Within PBEsol, PtNi₃ (C2/m, no. 12) is found to have a magnetization M of 0.60 μ_B/atom. Measurements on Ni0.75Pt0.25 (alloy) find a saturation moment per atom of 0.44 μB.
Within PBE+D3(BJ), V_{W}[0] (next to 3 S and 3 Se) in W₂S₃Se (P3m1, no. 156) (24-atom simulation cell) is found to have an average outward breathing displacement of the defect's nearest neighbours of -0.041 Å and a maximum displacement of a host atom from its unrelaxed position of 0.119 Å.
TaWS₄ (Cm, no. 8) was studied in PBE+D3(BJ), where its electronic DOS in a window of about ±0.2 eV centered on the Fermi energy equals 0.411 states/eV per atom.
TiSiC₂(11-20) surface (P3m1, no. 156) (slab thickness = 4.9 Å) was studied in PBE (remark: doubtful: it includes the strain energy of another functional's geometry), where its surface energy equals 2.07 J m⁻².
A sheet of CdMnBr3Cl was studied in WC, where its electron band mass equals 1.02 m₀.
Mg₃ZnO₄ (R-3m, no. 166) was studied in PBE, where its lattice parameter along the a axis equals 3.022 Å, its c-axis length equals 29.55 Å, its calculated density equals 4.312 g/cc, its avg. NN distance r_NN equals 2.127 Å and its average distance from Zn to its 6 nearest neighbors equals 2.166 Å.
LiGaGe (F-43m) was studied in LDA, where its computed band gap E_g equals 0.00 eV.
Within PBE, CsRbI₂ (R-3m, no. 166) is found to have a directional harmonic mean hole mass ⟨1/m_h*⟩⁻¹ of 1.294 m₀, a polycrystalline shear modulus in the Voigt-Reuss-Hill approximation of 4.41 GPa, a Hill-averaged Young's modulus of 11.35 GPa, an elastic tensor component C11 of 14.36 GPa and an elastic tensor component C12 of 5.05 GPa.
SrCo₂As₂(1 0 1) surface (I4/mmm, no. 139) (slab thickness = 11.1 Å) was studied in r2SCAN, where its electronic DOS in a window of about ±0.2 eV centered on the Fermi energy equals 0.763 states/eV per atom.
delafossite CuGaO₂(11-20) surface (R-3m, no. 166) (slab thickness = 4.5 Å) was studied in optB88-vdW, where its computed direct gap E_g,dir equals 0.538 eV. Measurements on CuGaO2 (Pna21) find an optical gap of 1.47 eV (at an unstated temperature, by diffuse reflectance, on a powder).
Within PBEsol, CoNiCu(11-20) surface (P3m1, no. 156) (slab thickness = 3.7 Å) is found to have an electronic DOS in a window of about ±0.2 eV centered on the Fermi energy of 1.294 states/eV per atom, a spin polarization ratio near the Fermi energy of -73.14 % and a largest local magnetic moment (spin contribution) of 1.922 μB.
Within PBE+D3(BJ), Sᵢ[0] in Sn₂S₂SeTe (P3m1, no. 156) (24-atom simulation cell) is found to have a maximum displacement of a host atom from its unrelaxed position of 0.460 Å.
Within r2SCAN, a nanosheet of AlN is found to have a conduction band minimum below the vacuum level of 2.09 eV.
InGa₅As₆ (Cm, no. 8) was studied in PBEsol, where its computed band gap E_g equals 0.17 eV.
Within PBE, Br_{S} (site 1 of 2) in a sheet of Hf₃S₄Se₂ (x_Br = 25%) (remark: doubtful) is found to have an E_vac − E_F of 4.41 eV.
Within MS2, V_{O}[0] (4-fold site) in SnSiO₄ (Cmmm, no. 65) (24 atoms per supercell, pure elements as reference) (remark: doubtful: it includes the strain energy of another functional's geometry) is found to have an E_form of 3.97 eV.
Within LDA, a neutral N interstitial in beta-Si3N4 (P63/m) (28-atom cell) is found to have a computed largest spacing between adjacent energy levels near the Fermi level of 2.009 eV and a computed HOMO-LUMO gap of 0.467 eV. As measured, undoped Si3N4 (amorphous) has a band gap of 5.0 eV (stoichiometric).
wurtzite SiGe(10-10) surface (H-terminated 6.8 Å slab) was studied in PBEsol, where its conduction band minimum below the vacuum level equals 3.56 eV.
Within PBE, Ru substituting for Os in OsAgS3 (R3c) (1 in 6) is found to have an electronic DOS in a window of about ±0.4 eV centered on the Fermi energy of 0.714 states/eV per atom.
Within r2SCAN, F_{O} (3-fold site) in Zr₃TiO₈ (Fmm2, no. 42) (1 of 16 replaced) is found to have an energy of substitution of 0.33 eV.
KTlCr₂F₆ (Fm-3m, no. 225) was studied in PBEsol, where its lattice parameter along the a axis equals 8.287 Å.
Within r2SCAN, Sb_{Zn} in hexagonal ZnSe (1 of 18 replaced) is found to have a net spin magnetization integrated over the cell of 0.926 μB and a largest local magnetic moment (spin contribution) of 0.229 μB.
A nanosheet of PtSSe (P2₁/m, no. 11) (3-layer stack) was studied in PBE+D3(BJ), where its cleavage energy equals 0.65 J m⁻².
SnPt3S4Se4 (P2/m) was studied in rVV10, where its incompressibility equals 47 GPa.